Cs2Zn4V4O15 (C2/c): calculated and measured properties

Volume: lab: 17.19 Å³/atom (273 K, diffraction) | calculated: DFT-r2SCAN 17.31 Å³/atom